Crystal, Space group, Case, Theory, Remark, Result, measured
cubic perovskite SrSnO3, -, +2% axial strain in the [111] direction, GGA-PBEsol, -, "energy relative to the unstrained structure 3.443 meV atom⁻¹; σ (uniaxial, tension positive) 4.094 GPa", -
Zn2CdSnO4, "P4mm, #99", -, MACE-MPA-0 (machine-learned potential), -, ΔH_f -1.13 eV atom⁻¹, -
Tl3SbS3, R3m, +2.25% shear strain between [0001] and [1-100], GGA-PBEsol, -, average nearest-neighbor distance 2.681 Å; shortest S nearest-neighbour distance 2.455 Å; maximum distance from S to its first-shell neighbors 2.456 Å, -
Mo2CrN3, R-3, -, GGA-PBEsol, -, total magnetic moment per atom 0.07 μ_B/atom, -
brannerite-type ZnV2O6, -, -2.4% axial strain in the [010] direction, r²SCAN, -, maximum distance from V to its first-shell neighbors 1.824 Å, -
YInF6, "P4/mmm, #123", (110)-plane biaxial strain: +0.75%, r²SCAN, -, energy relative to the unstrained structure 0.898 meV atom⁻¹; mean in-plane normal stress in the tension-positive convention 0.982 GPa, -
ordered Si0.5Sn0.5, "P-3m1, #164", -, GGA-PBE, -, D_calc 4.379 g/cm³; average nearest-neighbor distance 2.572 Å; lattice parameter a 4.254 Å; c-axis lattice parameter 21.31 Å; average of the 4 shortest interatomic distances from the Sn site 2.709 Å, -
Si, "I-43m, #217", at 0.5 gigapascals, GGA-PBE, -, lattice parameter a 10.08 Å; D_calc 2.094 g/cm³; average nearest-neighbor distance 2.352 Å; shortest Si nearest-neighbour distance 2.346 Å; maximum distance from Si to its first-shell neighbors 2.410 Å; relative change in volume ΔV/V_0 -0.617 %, Si (Fd-3m) at ambient pressure: density = 2.33 g/cm³ (bulk)
VW, "Cmmm, #65", -, GGA-PBE, -, D(E) averaged from about 0.4 eV below to about 0.4 eV above E_F 0.841 states/eV per atom, -
CuGaPCl, R3m, +1.5% uniaxial strain along [0001], GGA-PBE, -, volume 21.2 Å^3/atom, -
AgZn, R-3m, -, vdW-DF-cx, -, computed E_g 0.00 eV, "AgZn (phase not stated): band gap = 0 eV (metallic, no gap)"
W2MoSi6, "Fmmm, #69", +0.8% axial strain in the [010] direction, GGA-PBE, -, "energy relative to the unstrained structure 1.250 meV atom⁻¹; σ (uniaxial, tension positive) 3.748 GPa", -
InGa3Al2N6, "Cm, #8", "+2% (001) biaxial strain, out-of-plane dimension fixed", GGA-PBEsol, doubtful, orientationally averaged effective hole mass (harmonic average) 0.556 m_e, -
alpha-AgF2, Pbca, -3% uniaxial strain along [100], r2SCAN+D3(BJ), -, "D(E) averaged from about 0.4 eV below to about 0.4 eV above E_F 0.529 states/eV per atom; σ (uniaxial, tension positive) -1.112 GPa", -
LiV6O15F, "Amm2, #38", -, PBE+U, -, volume 12.4 Å^3/atom, -
Cd4HfSnO8, P2/m, at 7.5 GPa, GGA-PBE, doubtful, orientationally averaged effective hole mass (harmonic average) 2.155 m_e, -
Bi2ScSbSe2Te4, -, atomically thin sheet, GGA-PBE, doubtful, E_vac − E_VBM 5.44 eV, -
MnGa4, Im-3m, -, rSCAN, doubtful, D(E) averaged from about 0.4 eV below to about 0.4 eV above E_F 0.239 states/eV per atom, -
Ga2S2Te, I41md, -, LDA, doubtful, orientationally averaged effective hole mass (harmonic average) 1.765 m_e, -
SnCdS2, -, atomically thin sheet, vdW-DF-cx, -, orientationally averaged effective hole mass (harmonic average) 0.653 m_e, -
TiGeSi, F222, +3% uniaxial strain along [100], GGA-PBEsol, -, "D(E) averaged from about 0.2 eV below to about 0.2 eV above E_F 0.347 states/eV per atom; energy relative to the unstrained structure 9.102 meV atom⁻¹; σ (uniaxial, tension positive) 7.074 GPa", -
ordered In0.75Al0.25As, "Cm, #8", (001)-plane biaxial strain: -1.5%, GGA-PBEsol, -, volume 26.2 Å^3/atom, -
SrRuO3, "I4/mcm, #140", (001)-plane biaxial strain: +2%, GGA-PBE, -, D(E) averaged from about 0.2 eV below to about 0.2 eV above E_F 0.508 states/eV per atom; degree of spin polarisation around E_F -31.38 %; maximum spin magnetic moment on a single atom 1.278 μ_B; energy relative to the unstrained structure 7.922 meV atom⁻¹; mean in-plane normal stress in the tension-positive convention 5.185 GPa, "SrRuO3 (Pnma): ordered moment = 1.4 μB (for Ru, at a low temperature, by neutron diffraction, on a powder)"
LiHg3, "P63/mmc, #194", (0001)-plane biaxial strain: +1.2%, r²SCAN, -, D(E) averaged from about 0.2 eV below to about 0.2 eV above E_F 0.290 states/eV per atom, -